{"formula": "ordered W0.5Mo0.5Te2", "sg": "P-6m2", "xc": "PBE+rVV10L", "volume per atom [A^3/atom]": 25.5}
{"formula": "Ge3Si3N8", "sg": "Imm2", "case": "+2% biaxial strain in the (001) plane", "xc": "PBEsol", "strain-induced change in total energy [meV per atom]": 10.24, "average in-plane normal stress (+ tensile, − compressive) [GPa]": 8.881}
{"formula": "Ti4CN3", "sg": "Cmmm", "case": "+1% biaxial strain in the (100) plane, other dimensions held", "xc": "PBE", "DOS near E_F (about ±0.2 eV) [states/eV per atom]": 0.384, "strain-induced change in total energy [meV per atom]": 3.816, "average in-plane normal stress (+ tensile, − compressive) [GPa]": 6.313}
{"formula": "In2AlSb3", "sg": "P-3m1", "xc": "PET-MAD-S 1.6 (machine-learned potential)", "bulk elastic modulus [GPa]": 54}
{"formula": "MgZn2O3", "sg": "P3m1", "xc": "PBE", "Hill-averaged shear modulus G_H [GPa]": 42.85, "Young's modulus (Voigt–Reuss–Hill average) [GPa]": 115.2, "single-crystal elastic constant C11 [GPa]": 201.4, "single-crystal elastic constant C12 [GPa]": 94.49, "single-crystal elastic constant C13 [GPa]": 76.82}
{"formula": "Na2TaNbS6", "sg": "P4/m", "case": "at 6 GPa", "xc": "PBE", "a-axis lattice constant [Å]": 6.306, "lattice constant c [Å]": 4.847, "density [g/cm³]": 4.412, "⟨d_NN⟩ [Å]": 2.474, "average distance from the Na site to its 4 nearest neighbors [Å]": 2.780}
{"formula": "ordered In0.5Ga0.5S0.25Se0.75", "sg": "P3m1", "case": "under biaxial strain of -2% in the (0001) plane", "xc": "PBE+D3(BJ)", "electron effective mass [m_0]": 0.13}
{"formula": "Ga2B3N3P2", "sg": "Cm", "case": "under 10 GPa", "xc": "PBE", "volume per atom [A^3/atom]": 10.0}
{"formula": "Ge2SiC", "sg": "P3m1", "case": "at 12 GPa", "xc": "r2SCAN", "remark": "doubtful", "DOS near E_F (about ±0.2 eV) [states/eV per atom]": 0.248}
{"formula": "ordered CuIn0.5Al0.5O2", "sg": "Imm2", "xc": "SevenNet-0+D3(BJ) (machine-learned potential)", "volume per atom [A^3/atom]": 12.0}
{"formula": "NaAlSi", "sg": "P4/nmm", "case": "(110) plane strained biaxially by +1%, remaining dimensions unchanged", "xc": "PBE", "lowest zone-centre optic mode frequency (negative when imaginary) [1/cm]": 95.33}
{"formula": "Cd3Hg3S4Se2", "sg": "Cm", "case": "under uniaxial strain of +0.8% in the [100] direction", "xc": "Stillinger-Weber (force field)", "volume per atom [A^3/atom]": 26.0}
{"formula": "Hf2W2NbN5", "sg": "Cm", "xc": "PET-OMat-S (machine-learned potential)", "lowest zone-centre optic mode frequency (negative when imaginary) [1/cm]": -103.9}
{"formula": "LuInGa2O6", "sg": "R3", "case": "+1.6% biaxial strain in the (0001) plane", "xc": "HSE06@PBE", "calculated band gap [eV]": 4.07}
{"formula": "Li4BaSe2I2", "sg": "P4/mmm", "xc": "PBEsol", "Debye temperature (elastic) [K]": 175.4}
{"formula": "CsScCoF6", "sg": "Imma", "xc": "r2SCAN", "maximum atom-resolved spin moment [Bohr magnetons]": 2.760}
{"formula": "Au2Ta2P3Cl3", "sg": "Amm2", "xc": "revPBE", "DOS near E_F (about ±0.2 eV) [states/eV per atom]": 0.399}
{"formula": "ZnTe", "sg": "P63mc", "xc": "r2SCAN", "calculated band gap [eV]": 1.95, "measured": "ZnTe (phase not stated): band gap 2.26 eV (300 K, direct; zincblende and wurtzite not distinguished)"}
{"formula": "Fe2CoNiB4", "sg": "Pm", "case": "strained +3.6% in shear between [001] and [010]", "xc": "PBEsol", "total magnetic moment per atom [μB per atom]": 0.14}
{"formula": "Cs2S", "sg": "P63/mmc", "xc": "LDA", "volume per atom [A^3/atom]": 34.1, "measured": "Cs2S (Pnma): volume 39.93 Å³/atom (diffraction)"}
{"formula": "ordered PbSe0.125Te0.875", "sg": "C2/m", "case": "under uniaxial strain of -1.6% in the [010] direction", "xc": "PET-MAD-S 1.6 (machine-learned potential)", "strain-induced change in total energy [meV per atom]": 0.949, "uniaxial normal stress (compression negative) [GPa]": -0.552}
{"formula": "Ga2AlAs3", "sg": "Imm2", "case": "under uniaxial strain of -0.8% in the [010] direction", "xc": "PBE+D3", "volume per atom [A^3/atom]": 23.2}
{"formula": "2H-WSe2", "sg": "P63/mmc", "xc": "LDA", "volume per atom [A^3/atom]": 19.5, "measured": "volume 20.26 Å³/atom (diffraction)"}
{"formula": "GeSb2Te4", "case": "atomically thin sheet", "xc": "PBE", "remark": "doubtful", "E_vac − E_CBM [eV]": 4.25}
{"formula": "ZrTi2O", "sg": "Cmmm", "xc": "PBE", "volume per atom [A^3/atom]": 15.2, "measured": "volume 15.04 Å³/atom (diffraction)"}
{"formula": "ordered Mg0.5Cd0.5HfO3", "sg": "R3", "case": "strained +1.12% in shear between [0001] and [11-20]", "xc": "PBE0@PBE", "calculated band gap [eV]": 6.02}
{"formula": "GaAlP2", "sg": "P3m1", "case": "+2.4% biaxial strain in the (11-20) plane", "xc": "PBEsol", "reciprocal of the direction-averaged inverse hole effective mass [m_0]": 0.276}
{"formula": "ordered Ta1.5Nb0.5O5", "sg": "Cm", "case": "(100) plane strained biaxially by +1.5%, remaining dimensions unchanged", "xc": "PBEsol", "⟨d_NN⟩ [Å]": 1.947, "shortest bond length from Nb to its first coordination sphere [Å]": 1.889, "distance from Nb to its farthest first-shell neighbor [Å]": 2.285}
{"formula": "CuGaS2", "sg": "R-3m", "case": "+3% biaxial strain in the (0001) plane, other dimensions held", "xc": "r2SCAN", "⟨d_NN⟩ [Å]": 2.543, "shortest bond length from Ga to its first coordination sphere [Å]": 2.537, "distance from Ga to its farthest first-shell neighbor [Å]": 2.537}
{"formula": "YCo4Al8", "sg": "I4/mmm", "xc": "RPBE", "remark": "doubtful", "DOS near E_F (about ±0.4 eV) [states/eV per atom]": 0.670}
{"formula": "Si6Ge5Sn", "sg": "Cm", "xc": "PBE", "a-axis lattice constant [Å]": 20.85, "lattice constant b [Å]": 4.024, "lattice constant c [Å]": 6.963, "density [g/cm³]": 3.921, "⟨d_NN⟩ [Å]": 2.414, "∠(a, c) of the conventional cell [°]": 109.4}
{"formula": "WTeCrMoSe12", "sg": "P4", "xc": "PBEsol", "volume per atom [A^3/atom]": 29.6}